Compound	Symmetry	System	expt.	Method	Remark	Result
W₂CoNiAl₄	P4mm, no. 99	-	-	r2SCAN	-	N(E) within ~0.2 eV of EF 0.496 states/eV per atom; Voigt–Reuss–Hill shear modulus 90.33 GPa; Hill-averaged Young's modulus 235.1 GPa; elastic stiffness coefficient c11 392.1 GPa; elastic stiffness coefficient c12 77.13 GPa; elastic stiffness coefficient c13 148.4 GPa
IrCoNi₂Si₈	R3̄m, no. 166	external pressure of 6 GPa	-	MS-PBEl	-	N(E) within ~0.4 eV of EF 0.184 states/eV per atom
ordered Ba₀.₅Sr₀.₅RuO₃	Imm2, no. 44	+1.5% uniaxial deformation along [001]	-	PBEsol	-	cell volume per atom 12.4 Å3/atom
TiCr₂AlC₂	P6₃/mmc, no. 194	+3.38% shear deformation between [112̄0] and [0001]	-	HSE06	-	N(E) within ~0.4 eV of EF 0.259 states/eV per atom; spin polarization near the Fermi level 17.74 %; maximum spin magnetic moment on a single atom 2.130 μB
CuZnAlSe3	Cm	-	-	r2SCAN	-	cell volume per atom 22.1 Å3/atom
MnCo₇	Fm3̄m, no. 225	-1% isotropic strain within the (110) plane	-	MEAM (force field)	-	E_strained − E_unstrained 2.322 meV/atom; average in-plane normal stress (+ tensile, − compressive) -3.370 GPa
Ta₃WB₄	P1̄, no. 2	-	-	PBEsol	-	N(E) within ~0.4 eV of EF 0.280 states/eV per atom; energy relative to the ordered Cm structure 2.025 meV/atom
Cd2Sn2AsSb3	C2	-2.25% biaxial strain in the (100) plane, other dimensions held	-	r2SCANh	-	theoretical band gap 0.47 eV
SrCaMgSi₇	P4̄m2, no. 115	-	-	PBEsol	-	cell volume per atom 19.6 Å3/atom
HfSb	P4/nmm	-	-	RPA@r2SCAN	-	E_f -0.52 eV/atom
Ti₃Co₂Cu₂	I4/mmm, no. 139	-	-	PBEsol	-	spin polarization near the Fermi level -30.64 %; maximum spin magnetic moment on a single atom 0.478 μB
PbTaNO₂	P4/mmm, no. 123	lattice fixed to that of BaTaNO₂	-	r2SCAN	-	hole conductivity effective mass (directional harmonic mean) 0.381 m_e; Voigt–Reuss–Hill shear modulus 107.5 GPa; Hill-averaged Young's modulus 270.1 GPa; elastic stiffness coefficient c11 322.6 GPa; elastic stiffness coefficient c12 96.15 GPa
UCo₂Ni₂Sn	Imm2, no. 44	-	-	PBEsol	-	longest center-to-vertex distance in the Sn coordination polyhedron 2.998 Å
Ta₄Rh	I4/m, no. 87	-	-	HSE06	-	E_f -0.31 eV/atom
HfTi₂Se₆	P3̄1m, no. 162	ordered, space group P3̄1m, 33% unlike pairs	-	v2-sregTM	-	N(E) within ~0.4 eV of EF 0.283 states/eV per atom
C₇H₆N₄Te	P1̄, no. 2	-	-	TASK	doubtful	conduction-band effective mass 3.87 m_e
Cs₂MgSnSe₄	I4̄2m, no. 121	-	-	PET-MAD-S 1.6 (machine-learned potential)	-	Voigt–Reuss–Hill shear modulus 12.41 GPa; Hill-averaged Young's modulus 31.12 GPa; elastic stiffness coefficient c11 38.83 GPa; elastic stiffness coefficient c12 8.68 GPa; elastic stiffness coefficient c13 7.45 GPa; elastic stiffness coefficient c33 70.85 GPa
CrMnCo₄Al₂	R3̄m, no. 166	-	-	HSE06	-	N(E) within ~0.2 eV of EF 0.445 states/eV per atom; spin polarization near the Fermi level -20.43 %; maximum spin magnetic moment on a single atom 3.528 μB
ordered AgBTe₀.₂₅S₀.₂₅Se₁.₅	P1, no. 1	-	-	HSE06	-	cell parameter a 5.694 Å; b lattice parameter 6.009 Å; lattice parameter c 10.49 Å; theoretical density 5.999 g/cm3; mean nearest-neighbour distance 2.196 Å
cubic LaMn₇O₁₂	-	external pressure of 8 GPa	LaMn7O12 (C2/m): net moment 0.2 μB/atom (a remanent moment, at a low temperature, by magnetisation measurements, on a polycrystal)	HSE06	-	net magnetic moment μ 1.40 μ_B/atom
Zr2Mn6B	Fm-3m	spins 120° order	-	PBEsol	-	net magnetic moment μ 0.00 μ_B/atom
cubic InN	-	+6.75% shear deformation between [110] and [001]	unstrained InN (zincblende, F-43m): band gap 0.61 eV (direct)	r2SCAN+D3(BJ)	-	theoretical band gap 0.00 eV
CrSbO₄	Cmmm, no. 65	-	-	SCAN	-	net magnetic moment μ 0.50 μ_B/atom
Zr₄VMo₅Ir₂	Amm2, no. 38	-	-	MS1	-	N(E) within ~0.4 eV of EF 0.783 states/eV per atom
Hf4BN3	Pm-3m	-	-	RPA@r2SCAN	-	E_f -1.55 eV/atom
Ta₅WCo₆	Immm, no. 71	lattice fixed to that of Ta₅WMo₆	-	r2SCAN	-	net magnetic moment μ 0.99 μ_B/atom
MgMnSe₂	P4̄m2, no. 115	(001) in-plane biaxial strain of +2%, no out-of-plane cell relaxation	-	LDA	-	net magnetic moment μ 1.25 μ_B/atom
URuSb₂	P4/nmm, no. 129	-	-	LDA	-	net magnetic moment μ 0.26 μ_B/atom
Sn₂Cr₃Se₈	C2/m, no. 12	-	-	PBEsol	-	E_f -0.41 eV/atom
ordered ZrSnS₂.₅Se₁.₅	P3m1, no. 156	-	-	TM	doubtful: it includes the strain energy of another functional's geometry	E_f -1.03 eV/atom
BeHg₃SeTe₃	Amm2, no. 38	-	-	HSE06	-	conduction-band effective mass 0.05 m_e
HgSnSe	P3m1, no. 156	-	-	LDA	doubtful: it includes the strain energy of another functional's geometry	E_f -0.22 eV/atom